First-principles data

Crystal & Space group & Case & expt. & Theory & Remark & Result \\
\hline
Cr1 Ni1 Si1 & Pnma & 90° spiral magnetic order & - & r2SCAN meta-GGA & - & largest atomic spin magnetic moment 2.924 μB \\
C7H5N3S6 & P-1 & - & - & HSE06+D3 & doubtful & CBM effective mass 2.74 m0 \\
C2 Ni1 O6 Pb1 & R-3m & external pressure of 2.5 GPa & - & r2SCAN meta-GGA & - & harmonic average of the effective mass of holes over crystal directions 3.140 m0; largest atomic spin magnetic moment 1.725 μB \\
Ba1 Sb1 & C2/m & - & - & r2SCAN meta-GGA & - & D_calc 5.334 g/cm^3; average nearest-neighbor distance 3.196 Å; a-axis length 12.63 Å; lattice parameter b 4.878 Å; cell length c 5.323 Å; conventional unit cell angle β 100.3 ° \\
Al2 Cd3 P4 & C2/c & with the lattice vectors of Ca3Al2P4 & - & PBEsol+D3(BJ) & - & computed energy band gap 0.45 eV \\
Zr4Ti4CuAg3 & Cm & - & - & DFT (PBEsol) & - & average DOS within approximately ±0.4 eV of the Fermi level 0.857 states/eV per atom \\
Ag2 Cl6 Ti1 & R-3 & - & - & r2SCAN+D3(BJ) & - & c13 17.93 GPa; c33 42.78 GPa; c44 8.78 GPa; Poisson's ratio from the Hill-averaged bulk and shear moduli 0.357; polycrystalline longitudinal sound velocity 3.131 km/s; transverse elastic wave velocity in the polycrystal 1.476 km/s \\
zinc titanium nitride & I4_1/amd & - & - & r2SCAN meta-GGA & - & average DOS within approximately ±0.2 eV of the Fermi level 0.036 states/eV per atom \\
Cr3Si-type V3Ge & - & under +3.38% shear between [001] and [110] & unstrained V3Ge (Pm-3n): band gap 0 eV (a metal, no gap) & HSE12 & - & computed energy band gap 0.00 eV \\
Cd1 Mg2 Te4 Zn1 & I-42m & -1% biaxial strain parallel to (001) & - & DFT (PBEsol) & - & mean atomic volume 31.9 A^3/atom \\
As4 Ga4 In3 Sb3 & R3m & external pressure of 4.5 GPa & - & r2SCAN meta-GGA & - & computed energy band gap 0.00 eV \\
Ba1 O3 Zn2 & Immm & - & - & DFT (PBEsol) & - & heat of formation -1.90 eV/atom \\
B2 Ge1 Mn2 & Cmmm & - & - & PET-OMat-S (machine-learned potential) & - & mean atomic volume 9.5 A^3/atom \\
Cl4 Cs1 In2 Tl1 & P2/m & with the lattice vectors of RbTlIn2Cl4 & - & DFT (PBEsol) & - & average nearest-neighbor distance 3.130 Å; mean bond length between the Cs site and its 6 nearest neighbours 3.278 Å \\
Ba3 S1 Se2 & P-3m1 & +1% biaxial strain parallel to (11-20) & - & HSE06 hybrid DFT & - & computed energy band gap 2.88 eV \\
PdPtGe & P63mc & - & - & MACE-MPA-0 (machine-learned potential) & without LO-TO splitting & top zone-centre optical mode 209 cm⁻¹ \\